Calculated properties

RbLiI2O6 (Pm) by HSE12s → calculated lowest direct band-gap energy E_dir 4.921 eV, m_h* (harmonic average over directions) 0.994 mₑ, G_H 11.40 GPa, E_VRH 26.15 GPa, Poisson's ratio ν_H in the Hill approximation 0.147, longitudinal sound velocity v_l (polycrystalline) 2.742 km/s
In5GaAl2O12 (P1), +3% biaxial strain in the (100) plane, other dimensions held by DD-r2SCANH → calculated lowest direct band-gap energy E_dir 4.255 eV
anatase HfO2 by HSE → calculated lowest direct band-gap energy E_dir 6.373 eV; vs measured: HfO2 (monoclinic, P21/c): smallest direct gap = 5.61 eV (powder, 300 K, diffuse reflectance)
MgSeO4 (I-4), -0.75% isotropic strain within the (001) plane by GGA-PBEsol → calculated lowest direct band-gap energy E_dir 4.198 eV
YInGa2N4 (I-4), -1.2% isotropic strain within the (001) plane by HSE → calculated lowest direct band-gap energy E_dir 2.726 eV
ordered Sr0.75Ba0.25S (P4/mmm) by HSE → calculated lowest direct band-gap energy E_dir 3.303 eV
ordered Sc2Se1.5S0.5Te (C2), -2% isotropic strain within the (010) plane by HSE03+SOC → calculated lowest direct band-gap energy E_dir 1.702 eV, strain energy 8.635 meV/atom, mean biaxial stress (tension positive) -2.682 GPa
CsBeP (P6_3/mmc) by GGA-PBEsol → calculated lowest direct band-gap energy E_dir 0.606 eV
Zn2SnSe4 (I-4), at 3 GPa by r2SCAN+D3(BJ)-ATM → calculated lowest direct band-gap energy E_dir 1.344 eV
ordered PbSe0.25Te0.75 (Cmmm) by GW (G0W0@r2SCAN) → calculated lowest direct band-gap energy E_dir 0.795 eV
Al4BAs5 (R3m) by LAK → calculated lowest direct band-gap energy E_dir 0.908 eV
Zr2PtS2Se4 (P3m1) by HISS → calculated lowest direct band-gap energy E_dir 1.649 eV
zinc-blende BeSe (F-43m), -0.5% biaxial strain in the (001) plane by HSE → calculated lowest direct band-gap energy E_dir 5.431 eV; vs measured: unstrained BeSe (zincblende, F-43m): smallest direct gap = 5.5 eV (direct gap at zone centre)
ordered In0.5Ga0.25Al0.25Sb (I-4) by r2SCAN0 → calculated lowest direct band-gap energy E_dir 1.603 eV
PbCd3S4 (Cm), (100) in-plane biaxial strain of +3%, no out-of-plane cell relaxation by DFT-LDA → calculated lowest direct band-gap energy E_dir 1.356 eV
ordered AlAs0.8Sb0.2 (Imm2) by HSE → calculated lowest direct band-gap energy E_dir 1.544 eV
SrInGaSnO6 (R3) by HSE → calculated lowest direct band-gap energy E_dir 3.522 eV, m_h* (harmonic average over directions) 2.322 mₑ
tetragonal PbTiO3 (P4mm), uniaxial strain ε = +2% along [100] by DD-r2SCANH → calculated lowest direct band-gap energy E_dir 4.196 eV
Sc5GaN6 (P2/m) by r2SCAN0 → calculated lowest direct band-gap energy E_dir 2.304 eV
Mg2In2O5 (R3m), +3% [0001] uniaxial strain, lateral dimensions fixed by HSE → calculated lowest direct band-gap energy E_dir 3.054 eV
ordered Hf0.5Zr0.5O2 (P-4m2), sheared by +3% between the [001] and [110] axes by HSE → calculated lowest direct band-gap energy E_dir 6.066 eV
Cd2Sn3O8 (C2/m), at 4.5 GPa by HSE → calculated lowest direct band-gap energy E_dir 3.125 eV
1T-HfS2, (0001) in-plane biaxial strain of +1.5%, no out-of-plane cell relaxation by PBE0 → calculated lowest direct band-gap energy E_dir 3.511 eV
Mg2V2O7 (C2/m), -0.5% biaxial strain in the (100) plane by r²SCAN → calculated lowest direct band-gap energy E_dir 3.089 eV